Crystal, Space group, Method, Mean atomic volume [Å³/atom], experimental value
FrCo2F6, #74, r2SCAN+U, 15.7, -
YPt3B, #11, DFT-r2SCAN, 15.8, -
Mg3In4Sn4, #12, DFT-r2SCAN, 25.4, -
Li3La2CeS6, #12, DFT-r2SCAN, 23.1, -
SrMg3Si2, #12, DFT-r2SCAN, 22.8, -
Sb2O5, Cmmm, DFT-r2SCAN, 13.5, Sb2O5 (C2/c): volume = 11.37 Å³/atom (diffraction)
CsLaMnTe3, #63, r2SCAN+rVV10, 38.8, -
RaZn2P2, I4/mmm, DFT-r2SCAN, 22.1, -
SrGeV2O8, #147, DFT-r2SCAN, 13.6, -
Ru5Rh4, #139, DFT-r2SCAN, 13.6, -
La3Mg, P4/mmm, DFT-r2SCAN, 34.3, -
ordered Cs0.5Li0.5ClF4, #12, DFT-r2SCAN, 16.4, -
Ca2Ni4SnAs3, #115, DFT-r2SCAN, 16.9, -
Na2NiPdH6, #225, DFT-r2SCAN, 8.4, -
Sc3PdO, #140, DFT-r2SCAN, 16.4, -
La2Te4SeS, Amm2, r2SCAN+rVV10, 29.3, -
RbInCr2O8, C2/m, DFT-r2SCAN, 16.9, -
LiCe2ScS5, Cmc21, DFT-r2SCAN, 21.0, -
YCmS3, #63, DFT-r2SCAN, 23.5, -
EuMgZn, P-62m, DFT-r2SCAN, 25.3, -
Sc2Ir5AlB2, P4/mbm, DFT-r2SCAN, 13.2, -
ZnSc6S5, C2/m, DFT-r2SCAN, 18.1, -
CaPaUS6, #163, r2SCAN+rVV10, 26.7, -
Hf2FeNi9, #123, DFT-r2SCAN, 12.0, -